{"compound": "AlPd2Pt", "space_group": "P4/mmm", "method": "MS1", "volume [Å³ per atom]": 14}
{"compound": "Ga3InMg12Zn2", "space_group": "P-6", "method": "HSE06", "volume [Å³ per atom]": 20}
{"compound": "AsRu5Ta2", "space_group": "Pbam", "method": "r2SCAN+D3(BJ)-ATM", "volume [Å³ per atom]": 14}
{"compound": "Ga4AlN2P3", "space_group": "R3m", "method": "r2SCAN", "volume [Å³ per atom]": 17}
{"compound": "V2WSi3Ge3", "space_group": "C2", "method": "PBEsol", "volume [Å³ per atom]": 14}
{"compound": "AgPd5", "space_group": "C2/m", "method": "r2SCAN", "volume [Å³ per atom]": 15}
{"compound": "CaNi6Ta", "space_group": "P4/mmm", "method": "r2SCAN", "volume [Å³ per atom]": 13}
{"compound": "Sr3NiAu", "space_group": "C2/m", "method": "r2SCAN", "volume [Å³ per atom]": 35}
{"compound": "IrV3Zr2", "space_group": "P63/mmc", "method": "PET-OMAD-S (machine-learned potential)", "volume [Å³ per atom]": 16}
{"compound": "BrMnSbSe2", "space_group": "Pnma", "method": "PBEsol", "remark": "not the ground state", "volume [Å³ per atom]": 24, "measured": "volume = 25.57 Å³/atom (diffraction)"}
{"compound": "HfZr2TiS6O2", "space_group": "C2", "method": "HSE06", "volume [Å³ per atom]": 22}
{"compound": "MoTiZn2Zr2", "space_group": "Cmmm", "method": "r2SCAN+SOC", "volume [Å³ per atom]": 17}
{"compound": "Ag2GeK2S4", "space_group": "Fddd", "method": "HSE06", "volume [Å³ per atom]": 26, "measured": "Ag2GeK2S4 (C2/c): volume = 24.66 Å³/atom (diffraction)"}
{"compound": "PbS3Sn", "space_group": "Pnma", "method": "r2SCAN", "volume [Å³ per atom]": 24}
{"compound": "CoGeMo", "space_group": "Pnma", "method": "r2SCAN", "volume [Å³ per atom]": 13}
{"compound": "Al4CrRu5", "space_group": "P4/mmm", "method": "r2SCAN", "volume [Å³ per atom]": 13}